First-principles data

Sc4SbTe3 (space group Cmmm), Bi substituting for Sb, 1 in 4 by r²SCAN+SOC (remark: doubtful: it includes the strain energy of another functional's geometry) => ΔE<sub>sub</sub> 0.8 eV
tetragonal ZrPt<sub>7</sub>Si<sub>2</sub> (zirconium platinum silicide) (space group I4/mmm), (100) face, 7.9 Å thick film by optB88-vdW => mean density of states in a window of roughly ±0.2 eV centred on E<sub>F</sub> 0.447 states/eV per atom
LaGaAl3 (space group I4mm), (100) surface, 10.6 Å film by DFT (LDA) => calculated electronic band gap 0.0 eV
FeSi-type RuGe, Sn-for-Ge substitution, with 6.25% tin by DFT-HSE06 => calculated largest energy gap near the Fermi level 0.553 eV, calculated E<sub>gap</sub> (HOMO-LUMO) 0.553 eV [lab value: undoped RuGe (B20 cubic, P213): band gap = 0.15 eV (ceramic, electrical resistivity)]
Gd2Si2O7 (space group C2/m), Sb substituting for Si, 1 in 6 by PBE0 => calculated E<sub>gap</sub> (HOMO-LUMO) 2.671 eV, cell spin magnetic moment 43 Bohr magnetons, largest single-site spin moment (m<sub>max</sub>) 6.934 Bohr magnetons
tetragonal Zr<sub>5</sub>Te<sub>4</sub> (zirconium telluride) (space group I4/m), Ca-for-Zr substitution (12-fold site), on 1 of 15 sublattice sites by r²SCAN+D3(BJ)-ATM+SOC (remark: doubtful: it includes the strain energy of another functional's geometry) => ΔE<sub>sub</sub> 1.2 eV
Sc4Rh5In (space group P4/mmm), (110) surface, 6.8 Å film by DFT-PBEsol => surface energy 1.7 J m⁻²
(100) monoclinic Ir-Ni-Zn compound Ir<sub>2</sub>Ni<sub>8</sub>Zn surface (space group C2/m), 12.2 Å thick film by BEEF-vdW (remark: doubtful: it includes the strain energy of another functional's geometry) => surface energy 2.7 J m⁻²
Zr3Nb4N7 (space group Cm), neutral Zr vacancy (site 2 of 3), 42-atom cell by vdW-DF-cx => mean density of states in a window of roughly ±0.4 eV centred on E<sub>F</sub> 0.259 states/eV per atom
tetragonal Y<sub>2</sub>Sc<sub>4</sub>Ge<sub>3</sub>O<sub>2</sub> (space group I4/mmm), neutral O vacancy, supercell size: 33 atoms by DFT-PBEsol => mean density of states in a window of roughly ±0.4 eV centred on E<sub>F</sub> 0.571 states/eV per atom
trigonal HfTi<sub>4</sub>S<sub>4</sub>Se<sub>6</sub> (space group P3m1) by r²SCAN+D3(BJ)-ATM => E<sub>f</sub> -1.4 eV per atom
triclinic Cu<sub>2</sub>InAlS<sub>2</sub>Se<sub>2</sub> (space group P1), Ti-for-In substitution, on 1 of 4 sublattice sites by DFT-PBEsol (remark: doubtful) => calculated largest energy gap near the Fermi level 0.717 eV
orthorhombic In<sub>3</sub>Ga<sub>5</sub>P<sub>7</sub>As (space group Pmm2), neutral In vacancy (site 1 of 3), 32-atom supercell, referenced to the pure elements by MACE-MPA-0+D3(BJ) (machine-learned potential) => defect formation energy 3.2 eV
trigonal In<sub>3</sub>GaTe<sub>2</sub>Se<sub>2</sub> (space group P3m1) by r²SCAN+D3(BJ) => a 4.110 Å, length of lattice vector c 34.15 Å
Ni7Cu2 (space group P-62m) by EAM (force field) => second-order elastic constant C<sub>44</sub> 29.88 GPa, Poisson's ratio (Voigt–Reuss–Hill average) 0.358, v<sub>L</sub> (polycrystal) 5.019 km s⁻¹, speed of sound (shear waves, polycrystal) 2.358 km s⁻¹, elastic Debye temperature θ<sub>D</sub> 351.4 K
trigonal Ta<sub>5</sub>VC<sub>3</sub> (tantalum vanadium carbide) (space group P3m1), neutral Ta vacancy (site 2 of 5), supercell size: 36 atoms by r²SCAN+SOC => mean density of states in a window of roughly ±0.4 eV centred on E<sub>F</sub> 0.337 states/eV per atom
(100) tetragonal La-Pd-Sn compound LaPd<sub>4</sub>Sn<sub>2</sub> surface (space group P4<sub>2</sub>/mnm), 4.0 Å thick film by DFT-HSE06 => calculated electronic band gap 0.0 eV
MnFeCoNi (space group P3m1), (11-20) surface, 3.7 Å film by DFT-PBEsol (remark: doubtful: the cells may differ in a second way, such as a distortion that only some of them made, so their differences needn't come from the stated change) => electron work function 4.1 eV
(110) tetragonal Cr-Ru compound Cr<sub>3</sub>Ru surface (space group P4/mmm), 8.0 Å thick film by DFT-r2SCAN (remark: doubtful) => calculated electronic band gap 0.0 eV [lab value: bulk Cr3Ru (Cr3Si type, Pm-3n): band gap = 0 eV (a metal, no gap)]
(001) cubic CrAsSe surface (space group P2<sub>1</sub>3), 9.0 Å thick film by DFT-r2SCAN => electron affinity (EA) 4.8 eV
cubic Cu<sub>6</sub>InO<sub>8</sub> (copper indium oxide) (space group Fm-3m) by DFT-PBEsol => Poisson's ratio (Voigt–Reuss–Hill average) 0.375
Ni-Cu-Al compound NiCuAl<sub>3</sub>, (11-20) film, ca. 8 Å thick by vdW-DF2 => electron work function 4.5 eV
Pt4Ni4Ga (space group I4/mmm), (110) surface, 11.1 Å film by DFT (LDA) => mean density of states in a window of roughly ±0.2 eV centred on E<sub>F</sub> 1.502 states/eV per atom, degree of spin polarisation around E<sub>F</sub> -21.43 %, largest single-site spin moment (m<sub>max</sub>) 0.308 Bohr magnetons
tetragonal Cu<sub>2</sub>InAlTe<sub>4</sub> (copper indium aluminum telluride) (space group I-42m), (100) face, 9.1 Å thick film by DFT-HSE06 => electron affinity (EA) 3.7 eV